Measurements on unstrained SiZrO4 (zircon, tetragonal, I41/amd) find a highest zone-centre phonon of 1008 cm⁻¹ (Raman spectroscopy).
Task: estimate the PBE result for tetragonal SiZrO4 (space group I-4m2) (ε_biax = -2.4% in the (001) plane) (remark: without LO-TO splitting).
Answer: top zone-centre optical mode 803 cm^-1

Q: What does GFN1-xTB (tight binding) give for hexagonal WMoSe4 (space group P-6m2) ((0001) biaxial strain, ε_∥ = +1.6%, ε_⊥ = 0) (remark: doubtful: it relaxed to a cell whose proportions differ from the given one's by over 8%; without LO-TO splitting)?
A: The top zone-centre optical mode is 298 cm^-1.

Task: estimate the PBE result for orthorhombic HfSnO4 (space group Cmmm) (uniaxially strained by -0.5% along [001]) (remark: without LO-TO splitting).
Answer: top zone-centre optical mode 740 cm^-1

Task: estimate the PET-OMAD-S (machine-learned potential) result for orthorhombic BaPbAsI (space group Pmm2) (remark: without LO-TO splitting).
Answer: top zone-centre optical mode 172 cm^-1